Task: estimate the DFT-r2SCAN result for Ta3Fe (space group P4/mmm).
Answer: a 3.161 Å, c-axis lattice parameter 6.513 Å, density ρ 15.27 g cm⁻³ and mean NN distance 2.732 Å

Q: What does DFT-r2SCAN give for Sc2AlIn (space group Fm-3m)?
A: The a is 6.932 Å, the density ρ is 4.620 g cm⁻³ and the mean NN distance is 3.002 Å.

Task: estimate the DFT-r2SCAN result for In2AlP2As (space group P3m1) (-0.5% biaxial strain in the (0001) plane).
Answer: a 4.102 Å, c-axis lattice parameter 10.11 Å, density ρ 4.435 g cm⁻³, mean NN distance 2.467 Å, minimum first-shell coordination distance d_min of Al 2.357 Å and longest center-to-vertex distance in the Al coordination polyhedron 2.490 Å

Q: What does DFT-HSE06 give for ZnAl4Sb4S (space group R3m)?
A: The a is 4.298 Å, the c-axis lattice parameter is 51.90 Å, the density ρ is 4.155 g cm⁻³, the mean NN distance is 2.562 Å, the minimum first-shell coordination distance d_min of Zn is 2.590 Å and the longest center-to-vertex distance in the Zn coordination polyhedron is 2.601 Å.

Experimentally, K2PbSe2O8 (R-3m) has a = 5.706, c = 21.134 Å (298 K, powder X-ray diffraction).
Q: What does DFT-r2SCAN give for K2PbSe2O8 (space group R-3m)?
A: The a is 5.699 Å, the c-axis lattice parameter is 21.15 Å, the density ρ is 4.784 g cm⁻³, the mean NN distance is 1.874 Å, the minimum first-shell coordination distance d_min of O is 1.637 Å and the longest center-to-vertex distance in the O coordination polyhedron is 1.653 Å.

Task: estimate the DFT-r2SCAN result for YWN3 (space group Pm) (+2.4% biaxial strain in the (001) plane).
Answer: a 4.147 Å, length of lattice vector b 3.710 Å, c-axis lattice parameter 5.483 Å, density ρ 6.647 g cm⁻³, mean NN distance 1.954 Å and minimum first-shell coordination distance d_min of Y 2.294 Å

Q: What does DFT-r2SCAN give for Sn2Bi2Te5 (space group Cm)?
A: The a is 14.17 Å, the length of lattice vector b is 6.334 Å, the c-axis lattice parameter is 10.01 Å, the density ρ is 6.724 g cm⁻³, the mean NN distance is 2.998 Å and the angle β between the conventional lattice vectors a and c is 134.7 degrees.

Task: estimate the DFT-r2SCAN result for La3AuGa2 (space group P4/mmm).
Answer: a 3.729 Å, c-axis lattice parameter 11.60 Å, density ρ 7.755 g cm⁻³, mean NN distance 3.261 Å and average distance between Au and its 8 nearest neighbours 3.270 Å

Q: What does DFT-r2SCAN give for NbVAl6 (space group P4/mmm)?
A: The a is 3.793 Å, the c-axis lattice parameter is 8.407 Å, the density ρ is 4.198 g cm⁻³ and the mean NN distance is 2.682 Å.

Q: What does DFT-r2SCAN give for Al4PAs3 (space group P-4m2) (+1% biaxial strain in the (001) plane)?
A: The a is 4.018 Å, the c-axis lattice parameter is 11.13 Å, the density ρ is 3.360 g cm⁻³, the mean NN distance is 2.437 Å, the minimum first-shell coordination distance d_min of As is 2.457 Å and the longest center-to-vertex distance in the As coordination polyhedron is 2.459 Å.

Q: What does DFT-r2SCAN give for Cs2MgI2Cl2 (space group I4/mmm)?
A: The a is 5.316 Å, the c-axis lattice parameter is 18.55 Å, the density ρ is 3.895 g cm⁻³, the mean NN distance is 2.994 Å, the minimum first-shell coordination distance d_min of Cl is 2.658 Å and the longest center-to-vertex distance in the Cl coordination polyhedron is 2.658 Å.

Q: What does DFT-r2SCAN give for GaAl2N3 (space group P4/nmm) (under 5 GPa)?
A: The a is 2.881 Å, the c-axis lattice parameter is 12.26 Å, the density ρ is 5.409 g cm⁻³, the mean NN distance is 2.003 Å, the minimum first-shell coordination distance d_min of N is 1.982 Å and the longest center-to-vertex distance in the N coordination polyhedron is 2.157 Å.

Task: estimate the r²SCAN+D3(BJ) result for Sb2SnSe5 (space group P1) (-0.8% (001) biaxial strain).
Answer: a 6.492 Å, length of lattice vector b 6.792 Å, c-axis lattice parameter 7.027 Å, density ρ 4.754 g cm⁻³, mean NN distance 2.559 Å and minimum first-shell coordination distance d_min of Sn 2.541 Å

Task: estimate the DFT-r2SCAN result for ordered Mg0.5Zn0.5O (space group I4_1/amd).
Answer: a 4.228 Å, c-axis lattice parameter 8.517 Å, density ρ 5.309 g cm⁻³, mean NN distance 2.096 Å, minimum first-shell coordination distance d_min of O 2.090 Å and longest center-to-vertex distance in the O coordination polyhedron 2.169 Å

Q: What does DFT-r2SCAN give for AgNi2Ga (space group P4/mmm)?
A: The a is 3.844 Å, the c-axis lattice parameter is 3.466 Å, the density ρ is 9.564 g cm⁻³, the mean NN distance is 2.588 Å and the average distance between Ag and its 12 nearest neighbours is 2.631 Å.

Task: estimate the DFT-r2SCAN result for TaTi2SiC4 (space group P3m1) (under 4.5 GPa).
Answer: a 3.306 Å, c-axis lattice parameter 10.41 Å, density ρ 5.944 g cm⁻³, mean NN distance 1.964 Å and average nearest-neighbor distance at the 4-coordinate Ti site 2.020 Å

Q: What does DFT-PBEsol give for AuSnSb2 (space group Cmmm) (under 1 GPa)?
A: The a is 5.859 Å, the length of lattice vector b is 8.201 Å, the c-axis lattice parameter is 4.142 Å, the density ρ is 9.332 g cm⁻³, the mean NN distance is 2.802 Å and the minimum first-shell coordination distance d_min of Au is 2.759 Å.

Task: estimate the DFT-r2SCAN result for ScAgZn2 (space group Fm-3m).
Answer: a 6.399 Å, density ρ 7.190 g cm⁻³ and mean NN distance 2.771 Å

Task: estimate the DFT-r2SCAN result for Al2CS (space group P-4m2) (at 1.5 GPa).
Answer: a 3.427 Å, c-axis lattice parameter 5.103 Å, density ρ 2.716 g cm⁻³, mean NN distance 2.058 Å, minimum first-shell coordination distance d_min of C 1.966 Å and longest center-to-vertex distance in the C coordination polyhedron 1.966 Å

Q: What does HSE06+D3 give for SeP2O6F2 (space group P-3)?
A: The a is 4.944 Å, the density ρ is 3.155 g cm⁻³, the mean NN distance is 1.562 Å and the average distance between P and its 4 nearest neighbours is 1.520 Å.

Task: estimate the DFT-HSE06 result for AgCuGa2O4 (space group P-6m2) (-1.2% (0001) biaxial strain).
Answer: a 2.953 Å, c-axis lattice parameter 11.95 Å, density ρ 6.896 g cm⁻³, mean NN distance 1.949 Å, minimum first-shell coordination distance d_min of Ga 1.982 Å and longest center-to-vertex distance in the Ga coordination polyhedron 1.983 Å

In experiments on TiS3 (P21/m), the density is 3.22 g/cm³ (pycnometry).
Task: estimate the rVV10 result for TiS3 (space group Cmcm).
Answer: a 5.043 Å, length of lattice vector b 17.81 Å, c-axis lattice parameter 3.442 Å, density ρ 3.095 g cm⁻³ and mean NN distance 2.275 Å

Q: What does DFT-PBEsol give for NaScOsH6 (space group F-43m) (under 8 GPa)?
A: The a is 6.525 Å, the density ρ is 6.318 g cm⁻³, the mean NN distance is 1.834 Å and the average nearest-neighbor distance at the 12-coordinate Sc site is 2.308 Å.

Q: What does DFT-PBEsol give for RhPtNiAl3 (space group P4mm)?
A: The a is 2.931 Å, the c-axis lattice parameter is 9.136 Å, the density ρ is 9.262 g cm⁻³ and the mean NN distance is 2.541 Å.